Computed values

Pb6CdS7 [I4/mmm], -1% biaxial strain in the (001) plane
functional: DFT (PBEsol)
volume per atom: 25 Å³ per atom

ZrGa3 [I4/mmm]
functional: DFT-LDA
volume per atom: 16 Å³ per atom
measured: volume 17.21 Å³/atom (diffraction)

Sc3Ni2Ag [P4/mmm]
functional: mBEEF
volume per atom: 17 Å³ per atom

V3B2 [P4/mbm], (001) in-plane biaxial strain of +0.8%
functional: vdW-DF3-opt2
volume per atom: 10 Å³ per atom
measured: unstrained V3B2 (P4/mbm): volume 10.02 Å³/atom (diffraction)

SrRhO3 [P63/mmc]
functional: WC
volume per atom: 13 Å³ per atom

anatase (titania), (001) in-plane biaxial strain of +2%
functional: GFN1-xTB (tight binding)
volume per atom: 10 Å³ per atom
measured: unstrained TiO2 (I41/amd): volume 12.01 Å³/atom (diffraction)

Ba2CoOsO6 [I4/mmm]
functional: PET-OMat-S (machine-learned potential)
remark: not the ground state
volume per atom: 14 Å³ per atom

FePt4Ni4 [I4/mmm], -2.4% uniaxial strain along [100]
functional: EAM (force field)
volume per atom: 12 Å³ per atom

Ag2HgSiS4 [Pmn2_1], (001) in-plane biaxial strain of -1.5%
functional: MACE-MPA-0 (machine-learned potential)
volume per atom: 23 Å³ per atom

Ag2GeS2Te [Imm2]
functional: DFT (PBEsol)
volume per atom: 24 Å³ per atom

WRuIr2O8 [Cmm2]
functional: DFT (PBEsol)
volume per atom: 11 Å³ per atom

RePd5 [Cmmm], (001) in-plane biaxial strain of +2.4%
functional: optPBE-vdW
volume per atom: 16 Å³ per atom

NaLa2TlSe4 [P2/m]
functional: hybrid DFT (HSE06)
volume per atom: 31 Å³ per atom

Ta2Nb3Ti2 [R-3m]
functional: OFR2
volume per atom: 17 Å³ per atom

PtPd2Ge4 [R-3m]
functional: r2SCAN+rVV10
volume per atom: 17 Å³ per atom

Sc5FePd4 [P4/mmm]
functional: HISS
volume per atom: 17 Å³ per atom